Computed values

rocksalt lead selenide by r²SCAN -> formation energy -0.7 eV/atom; vs lab value: formation enthalpy = -103 kJ/mol (cubic)
rocksalt niobium monocarbide by rVV10 -> formation energy -0.5 eV/atom; vs lab value: formation enthalpy = -141 kJ/mol, or -0.7307 eV/atom
Pt2B (P63/mmc) by r2SCAN+rVV10 -> net magnetic moment 0.0 μB/atom
BeTe (F-43m) by HSE06+D3 -> bulk modulus 67 GPa; vs lab value: bulk modulus = 66.8 GPa